Calculated properties

SnSiGe2 [#186], (10-10) surface plane, 3.6 Å thick hydrogen-passivated film | DFT (PBEsol) | calculated minimum vertical band gap: 1.171 eV
BaSnPCl [R3m], sheet, 1 layer | hybrid DFT (HSE06) | calculated minimum vertical band gap: 1.802 eV
corundum-type Ga2O3 | DFT (PBE) | calculated minimum vertical band gap: 2.639 eV [measured: smallest direct gap 5.32 eV (corundum)]
SnSi2Ge3 [#119], (100) surface plane, 8.1 Å thick hydrogen-passivated film | PBE0@PBE | calculated minimum vertical band gap: 2.158 eV
alpha-cristobalite GeO2, (001) surface plane, film 18.0 angstroms in thickness | HSE06@PBE | calculated minimum vertical band gap: 4.119 eV [measured: bulk GeO2 (rutile, P42/mnm): band gap 4.68 eV (10 K, optical absorption)]
HCdOCl [#186] | DFT (PBE) | calculated minimum vertical band gap: 2.534 eV
Ga2TeSe [R3m] | HSE06@PBE | calculated minimum vertical band gap: 1.023 eV [measured: GaTe0.5Se0.5 (alloy, monoclinic, C2/m): band gap 1.8 eV (nanostructure, photoluminescence)]
Al2CS [#160], (11-20) surface plane, film 8.6 angstroms in thickness | hybrid DFT (HSE06) | calculated minimum vertical band gap: 1.549 eV
Ge4Si [#12], (100) surface plane, 17.4 Å thick hydrogen-passivated film | WC | calculated minimum vertical band gap: 0.784 eV [measured: Si0.2Ge0.8 (hexagonal (lonsdaleite, 2H) random alloy, P63/mmc): band gap 0.57 eV (nanostructure, 4 K, photoluminescence)]
3R-WS2 [R3m], sheet, 1 layer | r²SCAN+D3(BJ) | calculated minimum vertical band gap: 1.968 eV [measured: bulk WS2 (3R, R3m): smallest direct gap 2.06 eV (77 K, A exciton transition energy, exciton binding not added)]
1T-SnSSe, atomically thin sheet, number of layers: 1 | PBEsol+D3(BJ) | calculated minimum vertical band gap: 1.367 eV
Mg3Zn2O5 [#12], (100) surface plane, film 17.3 angstroms in thickness | HSE06+D4 | calculated minimum vertical band gap: 0.839 eV
HfSiC2 [R3m] | PBE0@PBE | calculated minimum vertical band gap: 2.796 eV
MgScGaO4 [#160], (11-20) surface plane, film 6.6 angstroms in thickness | hybrid DFT (HSE06) | calculated minimum vertical band gap: 4.741 eV
GaAs, slab cut parallel to the (110) plane, ≈10-Å-thick layer | DFT (PBE) | calculated minimum vertical band gap: 0.917 eV
MgGeBr6 [R3], sheet, 2 layers | hybrid DFT (HSE06) | calculated minimum vertical band gap: 2.590 eV